crystal  space group  system  lab value  theory  volume [Å^3/atom]
hafnium monocarbide (HfC)  P6₃mc, hexagonal  -  -  PW91  14.9
Ti₂ZrBa₃O₉  P4/mmm, tetragonal  -1.2% biaxial strain in the (001) plane  -  rigid-ion Morse (force field)  13.3
Al2PAs  R3m  -  -  SevenNet-0+D3(BJ) (machine-learned potential)  21.5
RuCoSi4  R-3m  at 5 GPa  -  r²SCAN  13.3
mercury gallium sulfide (HgGa₂S₄)  Ama2, orthorhombic  -1.2% biaxial strain in the (001) plane  unstrained HgGa2S4 (I-4): volume 22.21 Å³/atom (diffraction)  PET-OMAD-S (machine-learned potential)  22.1
Ni3Cu3Sn2  Pm  at 6 GPa  -  PET-MAD-S 1.6 (machine-learned potential)  12.6
RbKAl2F8  Cmmm  -  -  DFT-LDA  12.6
Zr₂Hf₃N₅  C2/m, monoclinic  -2% uniaxial strain along [100]  -  PET-MAD-S 1.6 (machine-learned potential)  11.8
silicon dioxide (SiO₂)  Pna2₁, orthorhombic  -  SiO2 (P3221): volume 12.57 Å³/atom (diffraction)  Tersoff (force field)  15.8
NiCoSi₂  Pmn2₁, orthorhombic  -  -  PET-MAD-S 1.6 (machine-learned potential)  11.7
SnTiPb₂O₆  P4mm, tetragonal  +2% biaxial strain in the (001) plane  -  MACE-MPA-0 (machine-learned potential)  13.7
TiZrHf₂O₈  Pmm2, orthorhombic  -  -  PET-OMAD-S (machine-learned potential)  13.3